The (11-20) surface of w-BN (P63mc) (11.5 Å film) was studied in DFT-PBEsol, where its calculated smallest direct gap equals 4.207 eV. In the lab, BN (hexagonal (layered), P63/mmc) shows a smallest direct gap of 6.42 eV (film, 300 K, photocurrent excitation spectroscopy).
A (100) slab of tetragonal BSbO₄ (I4̄, #82) (12.0 Å thin film) was studied in DFT-PBEsol, where its calculated smallest direct gap equals 2.365 eV.